| Crystal | Space group | Case | Functional | Remark | Calculated bandgap energy [eV] | lab value |
|---|---|---|---|---|---|---|
| chalcopyrite-type zinc tin antimonide | - | +2.4% uniaxial deformation along [110] | LDA | doubtful: the gap is so narrow that the bands may be crossed or inverted | 0.0 | unstrained ZnSnSb2 (I-42d): band gap 0.4 eV |
| tetragonal La2Fe2O3S2 | I4/mmm, no. 139 | - | PBEsol+DMFT | - | 2.1 | - |
| triclinic HgGaCl4 | P-1, no. 2 | - | HSE06+D3 | - | 3.9 | - |
| monoclinic C7H8N4Te | P2_1, no. 4 | -2% biaxial strain parallel to (010) | vdW-DF | - | 1.6 | - |
| rhombohedral Ta5C3P2 | R-3m, no. 166 | -3% uniaxial deformation along [0001] | GGA-PBEsol | - | 0.0 | - |
| PbCd3S2Se2 | R3m | - | BLYP | - | 1.0 | - |
| tetragonal TiMoCo4Ag2 | P-4m2, no. 115 | - | HSE06 | - | 0.0 | - |
| tetragonal V5Pd | P4/mmm, no. 123 | +1.6% (001) biaxial strain, out-of-plane dimension fixed | GGA-PBEsol | - | 0.0 | - |
| tetragonal Mn2GeSe4 | I-42m, no. 121 | - | HSE06 | - | 2.0 | - |
| In2Al4P3As3 | P3m1 | - | WC | - | 0.6 | - |
| rhombohedral AgCO3 | R-3c, no. 167 | +2% biaxial strain parallel to (0001) | GGA-PBEsol | - | 0.0 | - |
| orthorhombic SrCuO2 | - | -1% uniaxial deformation along [010] | LDA | - | 0.0 | unstrained SrCuO2 (Cmcm): band gap 1.42 eV (single crystal, 300 K, polarized absorption) |
| Ag2ZnSiSSe3 | Cm | +2.4% biaxial strain in the (001) plane | GW (G₀W₀@r2SCAN) | - | 1.8 | - |
| monoclinic Co3Ni8 | C2/m, no. 12 | - | SOGGA | - | 0.0 | - |
| rhombohedral Ba3Y4O9 | R3, no. 146 | - | r²SCAN | - | 4.0 | band gap 5.59 eV (powder, diffuse reflectance) |
| monoclinic Cd2Zr3O8 | C2/m, no. 12 | +1% biaxial strain parallel to (010) | HSE06 | - | 4.7 | - |
| hexagonal lanthanum(III) fluoride | P6_3/mmc, no. 194 | - | LDA | - | 6.0 | LaF3 (P-3c1): band gap 9.7 eV |
| orthorhombic AuCuZn2 | Pmmn, no. 59 | -0.8% biaxial strain parallel to (001) | HSEsol | - | 0.0 | - |
| monoclinic CaGe2O5 | - | [100], [010] shear strain component = +1.8% | PBEsol0 | - | 5.3 | - |
| monoclinic BaAl2ZrO6 | P2_1/c, no. 14 | +1.2% biaxial strain parallel to (001) | HSE06@PBE | - | 5.8 | - |
| V2Ir | I4/mmm | - | LDA | - | 0.0 | V2Ir (phase not stated): band gap 0 eV (a metal, no gap) |
| monoclinic Ga6AlN2P5 | Cm, no. 8 | - | HSE06 | - | 1.7 | - |
| orthorhombic ScSnCl5 | Immm, no. 71 | - | HSE06 | - | 3.2 | - |
| monoclinic ordered Sn0.5Ge0.5Se | C2/m, no. 12 | +2% axial strain along [0001] at fixed cross-section | B1WC | - | 0.4 | - |
| orthorhombic ordered Ba0.5Sr0.5MgAg | Cmcm, no. 63 | - | r²SCAN | - | 0.0 | - |
| orthorhombic Ag2SiSeTe2 | Cmc2_1, no. 36 | +1.6% biaxial strain parallel to (100) | PBE0 | - | 1.5 | - |
| Cd2AlBiO6 | R3 | on the lattice of Cd2GaBiO6 | HSE06 | - | 1.7 | - |
| Sn2SSe3 | - | sheet | rSCAN | - | 1.2 | - |
| tetragonal LaAg2Sn2 | I4/mmm, no. 139 | - | LDA | - | 0.0 | - |
| monoclinic C4H4As8 | P2_1/c, no. 14 | - | r2SCAN+D3(BJ)-ATM | - | 0.6 | - |
| Hf3Ru4Zn | R-3m | +1% biaxial strain in the (0001) plane | r2SCAN+D3(BJ)-ATM | - | 0.0 | - |
| orthorhombic ordered MgSe0.5S0.5 | Pmc2_1, no. 26 | - | evGW0@r2SCAN | - | 5.0 | - |